Computed values

Task: estimate the HSE06 hybrid DFT result for TlAgS2 [I-42d].
Answer: total magnetic moment per atom 0.00 Bohr magnetons per atom

Task: estimate the r2SCAN meta-GGA result for tetragonal Ni2LuB2 [I4/mmm, tetragonal] (no spin).
Answer: B_0 198 GPa

Task: estimate the r²SCAN+U result for KVWCl6 [P3].
Answer: calculated min. direct gap 3.25 eV

Task: estimate the r²SCAN+U result for orthorhombic Mo3FeLiRb2O12 [Pnma, orthorhombic].
Answer: ΔE_f -2.07 eV atom⁻¹

Task: estimate the G0W0 with the Bethe-Salpeter equation (from r²SCAN) result for rutile TiO2.
Answer: calculated optical gap E_opt from G_0W_0 plus the Bethe-Salpeter equation 3.15 eV, energy of the lowest-lying direct excitonic state at the G₀W₀+BSE level 3.16 eV and S_1 exciton binding energy on the G₀W₀ band structure 0.23 eV
Experimentally, it has a band gap of 3.03 eV (rutile).

Task: estimate the HSE06 hybrid DFT result for scheelite-type TcNaO4 [I4_1/a, tetragonal].
Answer: calculated min. direct gap 4.21 eV

Task: estimate the r²SCAN+U+rVV10 result for orthorhombic V2O3F [Imma, orthorhombic].
Answer: ΔE_f -2.67 eV atom⁻¹

Task: estimate the r²SCAN+rVV10 result for monoclinic Pd2KBr4Cl [Cc, monoclinic].
Answer: average volume per atom 28.2 Å3/atom

Task: estimate the r2SCAN meta-GGA result for orthorhombic VO [Cmcm, orthorhombic].
Answer: volumetric mass density 5.71 g/cm³ and E_coh 5.98 eV atom⁻¹
Experimentally, VO (Fm-3m) has a cohesive energy of 1195 kJ/mol (heats of formation). Experimentally, VO (NaCl structure, Fm-3m) has a density of 5.6 g/cm³ (about 15% Schottky vacancies, pyknometry).

Task: estimate the r²SCAN+D4 result for rhombohedral Ge2O3Cl2 [R-3, rhombohedral].
Answer: calculated min. direct gap 4.53 eV

Task: estimate the r2SCAN meta-GGA result for cubic Pt2Ag2O7 [Fd-3m, cubic].
Answer: ΔE_f -0.41 eV atom⁻¹

Task: estimate the r2SCAN meta-GGA result for rhombohedral KSbB2O6 [R-3c, rhombohedral].
Answer: average volume per atom 12.6 Å3/atom
In the lab, KSbB2O6 (Cc) shows a volume of 12.15 Å³/atom (293 K, diffraction).

Q: What does r²SCAN+rVV10 give for Na2CdSnSe4 [I-4]?
A: The calculated band gap is 1.78 eV.

Task: estimate the PBEsol+DMFT at 600 K, paramagnetic result for Sr4Fe4O11 [Cmmm] (double counting: following, kelvin: 600).
Answer: paramagnetic bandgap E_g calculated with DMFT 0.4 eV, largest dynamically screened local magnetic moment along a single axis in the paramagnetic phase (DMFT) 4.5 Bohr magnetons and largest DMFT instantaneous local moment m_inst along the spin quantisation axis 4.54 Bohr magnetons

Task: estimate the r2SCAN meta-GGA result for WC-type CrC [P-6m2, hexagonal].
Answer: ΔE_f 0.09 eV atom⁻¹

Task: estimate the DFT (PBE) result for tetragonal Rh3OsHf3Mg [P4/nmm, tetragonal].
Answer: volumetric mass density 13.01 g/cm³, E_coh 6.58 eV atom⁻¹ and Fermi-level density of states 0.59 per eV per atom